r²SCAN+D3(BJ) run on AuSe₃ in P4/mmm, no. 123 finished: average DOS within approximately ±0.2 eV of the Fermi level = 0.418 states/eV per atom, average electron speed at the Fermi level = 11.66 10⁵ m/s
r2SCAN run on LaZrNO₂ in Pmma, no. 51 finished: average volume per atom = 14.4 Å3/atom
PBE run on NdCrSe₃ in Pnma, no. 62 finished: E_f = -1.50 eV atom⁻¹
PBE run on Sr2PtTeO6 in I4/m, at 4 GPa finished: a-axis lattice constant = 5.702 angstrom, unit-cell parameter c = 8.317 angstrom, crystallographic density Dx = 7.295 g cm⁻³, avg. NN distance rNN = 2.168 angstrom, distance from strontium to the closest atom in its first coordination shell = 2.596 angstrom, longest Sr–neighbour distance in the first coordination sphere = 2.851 angstrom
PBE run on MgScAlO₄ in R3m, no. 160, +1.5% equibiaxial strain in (0001), other strain components zero finished: softest optical mode frequency at q = 0 (negative if unstable) = 137.6 cm-1, mean high-frequency relative permittivity = 3.683, n_avg (long-wavelength limit, mean over directions) = 1.919, Δn (ne − no) = -0.119 [measured: unstrained MgScAlO4 (YbFe2O4 type, R-3m): refractive index = 1.7726 (single crystal, at 589 nm, along c, variable angle spectroscopic ellipsometry)]
PBE run on Hg₄S₂SeTe in P3m1, no. 156, (112̄0) in-plane biaxial strain of -2% finished: E_strained − E_unstrained = 4.288 meV per atom, mean biaxial stress (tension positive) = -1.127 GPa
r2SCAN run on Li₂AgF₄ in Cmmm, no. 65 (remark: doubtful: it includes the strain energy of another functional's geometry) finished: E_f = -2.27 eV atom⁻¹
GW (G0W0 from PBE) run on HfSiO4 in Cmmm finished: calculated minimum direct energy gap = 3.673 eV
PBEsol run on FePt3 in P4/mmm, at 1.5 GPa finished: average DOS within approximately ±0.4 eV of the Fermi level = 0.896 states/eV per atom, highest spin moment of any atom = 3.299 Bohr magnetons [measured: FePt3 (phase not stated) at ambient pressure: ordered moment = 3.3 μB (for Fe)]
PBE+D3(BJ) run on Al2B4N5As in P3m1, at 3 GPa finished: average DOS within approximately ±0.4 eV of the Fermi level = 0.161 states/eV per atom
r2SCAN run on Cu₂Al₂HfSnO₈ in Imm2, no. 44 finished: net magnetization = 0.03 μB per atom
MACE-MPA-0 (machine-learned potential) run on NbV₃O₈ in C2/m, no. 12 finished: average volume per atom = 11.0 Å3/atom
rev-vdW-DF2 run on W₄Se₅Te₃ in Pm, no. 6 finished: a-axis lattice constant = 5.859 angstrom, unit-cell parameter b = 3.391 angstrom, unit-cell parameter c = 13.63 angstrom, crystallographic density Dx = 9.281 g cm⁻³, avg. NN distance rNN = 2.593 angstrom, conventional-cell β = 90.85 deg
SevenNet-l3i5 (machine-learned potential) run on orthorhombic CrB, (001) in-plane biaxial strain of -0.8% finished: average volume per atom = 8.3 Å3/atom [measured: unstrained CrB (Cmcm): volume = 8.50 Å³/atom (diffraction)]
MACE-MPA-0 (machine-learned potential) run on 39R-SiC, (112̄0) in-plane biaxial strain of -3% finished: average volume per atom = 10.1 Å3/atom [measured: unstrained SiC (P3m1): volume = 10.33 Å³/atom (diffraction)]
CHGNet 0.3.0 (machine-learned potential) run on Cd₂TeSe in P4̄m2, no. 115 finished: softest optical mode frequency at q = 0 (negative if unstable) = 27.98 cm-1
PBE0@PBE run on MgCdTe₂ in P4̄m2, no. 115, under uniaxial strain of +2.4% in the [001] direction finished: calculated bandgap = 2.90 eV
PBE+U run on Sr₆VMn₃O₁₄ in Amm2, no. 38 finished: net magnetization = 0.13 μB per atom
PBE0@PBE run on GaY₂N₃ in P3m1, no. 156 finished: calculated minimum direct energy gap = 3.038 eV
PET-OMat-S (machine-learned potential) run on WMoAl₁₀ in P312, no. 149, at p = 16 GPa finished: average volume per atom = 13.9 Å3/atom
PBE run on Ta₂O₅ in Pmm2, no. 25, +1.6% strain along [010], no Poisson relaxation finished: avg. NN distance rNN = 1.951 angstrom, distance from oxygen to the closest atom in its first coordination shell = 1.924 angstrom, longest O–neighbour distance in the first coordination sphere = 2.178 angstrom
PET-MAD-S 1.6 (machine-learned potential) run on TiNbCN in Cm, no. 8, (001) in-plane biaxial strain of +0.75% finished: E_strained − E_unstrained = 1.650 meV per atom, mean biaxial stress (tension positive) = 3.352 GPa
r2SCAN run on FeSi-type RuSi in P213 finished: bulk modulus B = 222 GPa
AM05+SOC run on HfN in Fm3̄m, no. 225, using the InN cell parameters finished: average DOS within approximately ±0.2 eV of the Fermi level = 0.331 states/eV per atom, average electron speed at the Fermi level = 10.02 10⁵ m/s